DFT results

When β-diindium triselenide (R-3m) (biaxially strained by +3% in the (0001) plane) is calculated with PBE+D3(BJ), the volume is 25 A^3/atom. In experiments on unstrained In2Se3 (R-3m), the volume is 27.85 Å³/atom (diffraction).